Computed values

Ge3LiNa2S5Se (P-1) was studied in HSEsol, where its formation energy equals -0.77 eV per atom.

Within DFT-r2SCAN, VAsO4 (P21/m) is found to have a formation energy of -1.93 eV per atom.

Cu2CdSiSe2S2 (C2) was studied in r2SCAN+rVV10, where its formation energy equals -0.55 eV per atom.

Within DFT-r2SCAN, Cu3Sn (P4/nmm) is found to have a formation energy of 0.11 eV per atom. When Cu3Sn (phase not stated) is measured, the formation enthalpy is -8 kcal/mol (298 K).

CdHLiO4Si (P2_1) was studied in r2SCAN+D4, where its formation energy equals -2.11 eV per atom.

Within DFT-r2SCAN, Na2CuBeAl3Si2 (Imm2) is found to have a formation energy of -0.08 eV per atom.

Within r2SCAN+rVV10, Nb5Te2Tl2 (I4/mmm) is found to have a formation energy of -0.18 eV per atom.

Within DFT-r2SCAN, Al6F27RbSi2 (P6_3/mmc) is found to have a formation energy of -3.68 eV per atom.

Within r2SCAN+U, Cu3Nb2O8 (P-1) is found to have a formation energy of -1.98 eV per atom.

KO4ScZr (P-42_1m) was studied in DFT-r2SCAN, where its formation energy equals -3.27 eV per atom.

B2C4Sc2Ti3 (P6_3/mmc) was studied in DFT-r2SCAN, where its formation energy equals -0.78 eV per atom.

LaBiOS2 (P4/nmm) was studied in r2SCAN+rVV10, where its formation energy equals -1.99 eV per atom.

Within DFT-r2SCAN, Fe2P-type Pt2Ge (P-62m) is found to have a formation energy of -0.36 eV per atom.

Within DFT-r2SCAN, β-VO(PO4) (Pnma) is found to have a formation energy of -2.43 eV per atom. In the lab, VO(PO4) (phase not stated) shows a formation enthalpy of -1658.5 kJ/mol (298 K).

Within r2SCAN+rVV10, CsO2Y (P6_3/mmc) is found to have a formation energy of -2.97 eV per atom.

Within DFT-r2SCAN, rhombohedral AlLaO3 (R-3c) is found to have a formation energy of -3.62 eV per atom. Measurements on it find a formation enthalpy of -1801.6 kJ/mol, or -3.7345 eV/atom (perovskite, 298 K).

AlGe3Te5 (P3m1) (no spin) was studied in r2SCAN+rVV10, where its formation energy equals -0.17 eV per atom.

Within DFT-r2SCAN, C6F2Sc5Ta2 (R-3m) is found to have a formation energy of -1.36 eV per atom.

Within r2SCAN+rVV10, CsCuHfSe3 (Pnma) is found to have a formation energy of -1.31 eV per atom.

Th2Co2In (Immm) was studied in DFT-r2SCAN, where its formation energy equals -0.20 eV per atom.

Within DFT-r2SCAN, AuInTh (F-43m) is found to have a formation energy of -0.73 eV per atom.

Na2CuN (P-3m1) was studied in DFT-r2SCAN, where its formation energy equals -0.03 eV per atom.

Within r2SCANh, AuGa15As15I (Cm) is found to have a formation energy of -0.41 eV per atom.

Within DFT-r2SCAN, Mo2OS3 (R3m) is found to have a formation energy of -1.21 eV per atom.

Co2NTa4 (Fd-3m) was studied in DFT-r2SCAN, where its formation energy equals -0.59 eV per atom.

Within DFT-r2SCAN, BaF4Zn (Cmc2_1) is found to have a formation energy of -3.41 eV per atom.

La15O24Tl (R-3) was studied in DFT-r2SCAN, where its formation energy equals -3.50 eV per atom.

V17S32 (C2/m) was studied in DFT-PBEsol, where its formation energy equals -0.97 eV per atom.

GaLi3O3 (R-3) was studied in r2SCAN+rVV10, where its formation energy equals -2.07 eV per atom.

Within DFT-r2SCAN, Mg6Pd (Cmcm) is found to have a formation energy of -0.24 eV per atom. As measured, Mg6Pd (Mg6Pd intermetallic, F-43m) has a formation enthalpy of -196 kJ/mol, or -0.2902 eV/atom (298 K, solution calorimetry in liquid Al).

Within DFT-r2SCAN, As2YZr (P6_3/mmc) is found to have a formation energy of -1.54 eV per atom.

Ta3NbSi2 (Fmm2) was studied in DFT-r2SCAN, where its formation energy equals -0.62 eV per atom.